Computed values

When LaAlNb2O8 [C2] is calculated with DFT (r2SCAN), the computed bandgap is 3.60 eV. We ran DFT (r2SCAN) on ZrNb5N6 [R32] (+1.5% biaxial strain in the (10-10) plane) and found that its computed bandgap is 0.00 eV. We ran LDA+SOC on Ti2SiGe [Pmmm] and found that its computed bandgap is 0.00 eV. In the lab, ZnAl2Se4 (I-4) shows a band gap of 3.52 eV (at 13 K, by optical spectroscopy, on a single crystal). When defect chalcopyrite zinc aluminum selenide (-1% uniaxial strain along [001]) is calculated with HSE06@PBE, the computed bandgap is 3.03 eV. We ran DFT (PBE) on Al3InGaN5 [R3m] and found that its computed bandgap is 2.57 eV. When NbReS2Te2 [Pmn21] is calculated with r2SCAN+rVV10, the computed bandgap is 0.00 eV. When In2GaAlO6 [R3] (+2.4% biaxial strain in the (0001) plane, other dimensions held) is calculated with HSE06@PBE, the computed bandgap is 3.23 eV. When InScN2 [P-4m2] (+1% biaxial strain in the (001) plane) is calculated with PBE0, the computed bandgap is 3.08 eV. We ran DFT (PBEsol) on MgCd2SeTe2 [P3m1] (-2.4% uniaxial strain along [1-100], other dimensions held) and found that its computed bandgap is 0.77 eV. When Sn2S3Se [P3m1] is calculated with DFT-LDA, the computed bandgap is 0.46 eV. We ran HSE06@PBE on InAlSb2 [P3m1] (+1.5% uniaxial strain along [11-20], other dimensions held) and found that its computed bandgap is 0.87 eV. We ran DFT (r2SCAN) on WZrGe2 [P4/mmm] (at 5 GPa) and found that its computed bandgap is 0.00 eV. We ran PBE0@PBE on HfZrSiGeO8 [I-4] (+2.25% shear strain between [110] and [001]) and found that its computed bandgap is 6.86 eV. We ran HSE06@PBE on LiAgGeO3 [Pmm2] and found that its computed bandgap is 1.93 eV. When Ge3Si3N8 [R3] (+1.6% biaxial strain in the (0001) plane) is calculated with DFT (PBEsol), the computed bandgap is 2.75 eV. When ZnSc2SiO6 [I4/m] (at 2 GPa) is calculated with HSE06+D3(BJ), the computed bandgap is 3.76 eV. When Na3TaO8 [I-42m] is calculated with HSE06@PBE, the computed bandgap is 5.10 eV. When yttrium monoaluminate (YAlO3) [R32] (-3% uniaxial strain along [0001]) is calculated with GW (G₀W₀@PBE), the computed bandgap is 5.87 eV. In the lab, ScNbO4 (monoclinic wolframite-type, P2/c) shows a band gap of 4.8 eV (powder, UV-vis diffuse reflectance). We ran DFT (PBEsol) on scandium orthoniobate (ScNbO4) [Cmmm] and found that its computed bandgap is 1.94 eV. When NbTi3O8 [C2/m] (+1.2% biaxial strain in the (100) plane) is calculated with GFN1-xTB (tight binding), the computed bandgap is 0.00 eV. When In3P2As [P3m1] is calculated with PBE0+D3(BJ), the computed bandgap is 1.35 eV. We ran SCAN on MnCoTi2O6 [R3] and found that its computed bandgap is 0.00 eV. We ran HSE06@PBE on InGa4AlP6 [Cm] (+1.5% biaxial strain in the (100) plane, other dimensions held) and found that its computed bandgap is 2.07 eV. We ran rev-vdW-DF2 on Pb2ZrTiO6 [I4mm] (-1% biaxial strain in the (100) plane) and found that its computed bandgap is 2.11 eV.